DFT results

- BiYF₆ (space group Fm3̄m): PBEsol directionally averaged hole effective mass (harmonic mean) 0.758 m0, G_VRH 26.26 GPa, E_Hill 70.28 GPa, Poisson's ratio (Voigt–Reuss–Hill average) 0.338
- Cd2BeSeTe2 (space group P3m1): PET-OMAD-S (machine-learned potential) heat of formation -0.40 eV atom⁻¹
- MgCu₂O₄ (space group Pmna): DD-r2SCANH calculated energy gap 1.75 eV
- InAl₄SbAs₄ (space group R3m), -0.5% (112̄0) biaxial strain: r²SCAN minimum optical phonon frequency ω_min at the Γ point (imaginary modes negative) 39.61 cm^-1
- V2Se (space group P4/nmm): vdW-DF3-opt1 DOS near EF (about ±0.4 eV) 0.800 states/eV per atom
- MnHgCl₂ (space group C2/m), +0.8% (010) biaxial strain: HSE06 (remark: doubtful: it relaxed to a cell whose proportions differ from the given one's by over 8%) magnetization M 0.00 μB/atom
- L12 Ni₃Pd: LAK magnetization M 0.74 μB/atom; vs experimental value: Ni0.75Pd0.25 (alloy, Fm-3m): saturation moment per atom 0.59 μB
- Ga3AlSb4 (space group Amm2): r2SCAN+D3(BJ)-ATM calculated energy gap 0.63 eV
- α-cristobalite silica: PBEsol C44 71.08 GPa, Poisson's ratio (Voigt–Reuss–Hill average) -0.226, speed of sound (longitudinal, polycrystalline) 5.491 km/s, transverse wave speed cT in a polycrystalline solid 4.226 km/s, θD from elastic constants 546.2 K; vs experimental value: C44 67.2 GPa (Brillouin scattering), Poisson's ratio -0.16 (α-cristobalite, average over directions), Debye temperature 475 K (cristobalite, low-temperature limit); SiO2 (amorphous): transverse speed of sound 3764 m/s, or 3.764 km/s (293 K); SiO2 (α-quartz, P3121): longitudinal speed of sound 6.05 km/s (298 K)
- Ca₂Mn₃As₂O₂ (space group I4̄m2): SOGGA heat of formation -1.33 eV atom⁻¹
- SiGe (space group Imm2): evGW0@r2SCAN calculated direct gap Eg,dir 0.794 eV
- Fe₃Ge (space group Pm3̄m), -0.8% (001) biaxial strain: HSE06 magnetization M 2.13 μB/atom; vs experimental value: unstrained Fe3Ge (cubic L1_2 (ε1), Pm-3m): saturation moment per atom 1.65 μB (0 K)
- TiS (space group P63/mmc): r2SCAN+rVV10 average Fermi velocity 2.765 10⁵ m/s
- Mg₃Ga₂O₆ (space group R3m): PET-MAD-S 1.6 (machine-learned potential) G_VRH 50.97 GPa, E_Hill 137.9 GPa, C11 231.7 GPa, C12 153.2 GPa, C13 93.84 GPa, C33 265.0 GPa
- Sc₃Co₆Cd₂In (space group C2/m): PBEsol V/N 14.2 Å³/atom
- CrAl3 (space group I4/mmm): r2SCAN-L V/N 14.3 Å³/atom
- Hf4SSe7 (space group P3m1): r2SCAN+D3(BJ) minimum optical phonon frequency ω_min at the Γ point (imaginary modes negative) 14.39 cm^-1
- PbGe₃C₂ (space group P3m1), at 5 gigapascals: HISS V/N 16.5 Å³/atom
- LaSc3N4 (space group P4/mmm): r2SCAN-L DOS near EF (about ±0.2 eV) 0.134 states/eV per atom
- Nd₃SrN (space group Pm3̄m): r²SCAN (remark: doubtful: the run may have ended in a false, metastable or unconverged electronic or spin state) magnetization M 2.59 μB/atom
- CuIn₃P₂Te₂ (space group P4̄m2): HSE06 calculated energy gap 0.83 eV
- Li₂CdSiSe₃Te (space group Cm): HSE06 ρ_calc 4.237 g/cm³, average distance from each atom to its closest neighbor 2.421 angstrom, a 8.378 angstrom, unit-cell edge length b 8.220 angstrom, lattice parameter c 7.169 angstrom, conventional-cell β 124.5 deg
- dititanium oxide (space group Cmcm): OFR2 (remark: doubtful: it includes the strain energy of another functional's geometry) heat of formation -1.87 eV atom⁻¹
- CV₂ (space group P3̄m1), uniaxial strain ∥ [112̄0]: +2.4%, transverse dimensions constant: PET-MAD-S 1.6 (machine-learned potential) minimum optical phonon frequency ω_min at the Γ point (imaginary modes negative) 208.9 cm^-1